DFT results

mercury sulfide (HgS) (P63mc, #186) by Stillinger-Weber (force field) => volume 25.1 Å³/atom; vs expt.: HgS (F-43m): volume 25.05 Å³/atom (diffraction)